DFT results

r²SCAN gives triclinic CuHg2GaTe3S in No. 1 an ω_max(Γ) of the simulation cell of 311.2 cm⁻¹ and a CuHg2GaTe4–CuHg2GaS4 mixing energy (I-4 endmembers as reference) of 18.45 meV atom⁻¹.
GGA-PBEsol predicts that TaZnAl2 in P4/mmm has a Debye characteristic temperature from elastic data of 415.0 K.
r²SCAN gives Hf2TiSe3Te3 in P3m1 (at 2 GPa) a mean density of states in a window of roughly ±0.2 eV centred on EF of 0.235 states/eV per atom.
B1WC predicts that orthorhombic PbGeSnSSe2 in No. 38 has a calculated electronic band gap of 0.5 eV.
SevenNet-0 (machine-learned potential) gives tetragonal LaZnSn2 in No. 129 a min. optical phonon freq. at Γ (imag. as negative) of 34.37 cm⁻¹.
SCAN gives tetragonal Sc4PS4 in No. 87 a calculated electronic band gap of 0.0 eV.
AM05 gives trigonal Ca3SrTaNbO9 in No. 156 an atomic volume of 15 Å^3/atom.
HSE gives monoclinic CaMg5Se6 in No. 12 (+1% biaxial strain in the (100) plane) a calculated Eg (direct) of 3.208 eV.
GGA-PBEsol gives PdNi2Al in P4/mmm (-1% uniaxial strain along [001]) an atomic volume of 12 Å^3/atom.
EAM (force field) predicts that tetragonal Ni2Cu2Al in No. 139 (+2% biaxial strain in the (001) plane) has a total energy per atom referenced to zero strain of 1.567 meV atom⁻¹ and an average in-plane stress (σxx + σyy)/2 (tensile > 0) of 1.049 GPa.
LAK predicts that ZnSnSbP in Cc (remark: doubtful: it includes the strain energy of another functional's geometry) has an E_f of -0.2 eV per atom.
GLLB-SC predicts that hexagonal BaMg3S4 in No. 194 has a me* of 0.86 m0.
MACE-MPA-0 (machine-learned potential) gives tetragonal WPtCd in No. 129 an E_f of -0.2 eV per atom.
HSE03+SOC gives tetragonal HfV2Al4 in No. 139 a min. optical phonon freq. at Γ (imag. as negative) of 99.59 cm⁻¹.
MACE-MPA-0 (machine-learned potential) gives monoclinic Cu2SiS3 a min. optical phonon freq. at Γ (imag. as negative) of 59.44 cm⁻¹.
LDA predicts that orthorhombic NbRuPdCu in No. 47 (on the lattice of NbRuNiCu) has a mean density of states in a window of roughly ±0.2 eV centred on EF of 0.261 states/eV per atom and an average Fermi velocity of 4.772 10⁵ m/s.
SCAN+rVV10 gives γ-cesium tin bromide an E_f of -1.5 eV per atom.
r²SCAN predicts that orthorhombic MoGeSi in No. 44 (on the lattice of TiGeSi) has a mean density of states in a window of roughly ±0.2 eV centred on EF of 0.336 states/eV per atom, an average Fermi velocity of 4.519 10⁵ m/s, a ħω_p (directional average) of 3.714 eV and an orientation-averaged ρλ product of 17.89 10⁻¹⁶ Ω m².
HSE gives LuHfN in P-6m2 an E_f of -1.1 eV per atom.
GGA-PBEsol gives cubic TiTaWAl in No. 216 (remark: doubtful) an average Fermi velocity of 2.035 10⁵ m/s.
GGA-PBEsol predicts that Hf2TaMo3 in P4mm has an E_f of -0.1 eV per atom.
MS2 predicts that tetragonal InAl2BN4 in No. 111 (+3% biaxial strain in the (001) plane) has an atomic volume of 10 Å^3/atom.
rVV10 predicts that trigonal Zr3S3Se2Te in No. 156 (-2.4% biaxial strain in the (0001) plane) (remark: without LO-TO splitting) has a top zone-centre optical mode of 331 cm⁻¹.
GGA-PBEsol predicts that orthorhombic HfO2 (hafnium oxide) in No. 29 (at 10 GPa) has an atomic volume of 10 Å^3/atom. As measured, HfO2 (P21/c) at ambient pressure has a volume of 11.53 Å³/atom (diffraction).
HSE predicts that tetragonal Au2AgZn in No. 123 (at 4 GPa) has a mean density of states in a window of roughly ±0.2 eV centred on EF of 0.243 states/eV per atom and an average Fermi velocity of 11.29 10⁵ m/s.
rVV10 gives triclinic ZrAuF6 in No. 2 a min. optical phonon freq. at Γ (imag. as negative) of 23.12 cm⁻¹.
r2SCANh predicts that tetragonal SiTe2 (silicon ditelluride) in No. 122 has a calculated Eg (direct) of 2.277 eV.
PBEsol+SOC predicts that monoclinic K2H2Te in No. 15 has an atomic volume of 27 Å^3/atom.
r²SCAN predicts that tetragonal RbAgH3 in No. 139 has a hole eff. mass (directional harmonic avg.) of 0.350 m0, an arithmetic mean of the Voigt and Reuss shear moduli of 10.64 GPa, an E_Hill of 26.05 GPa, an elastic stiffness coefficient c11 of 31.68 GPa and an elastic stiffness coefficient c12 of 0.55 GPa.
HSE gives SrCdZn2In in Imm2 a calculated electronic band gap of 0.0 eV.
rVV10 gives ZrTaSe4 in C2/m an atomic volume of 24 Å^3/atom.
r²SCAN predicts that trigonal BaSi2 in P-3m1 has a resistivity ρ at 300 K of 32 uOhm cm.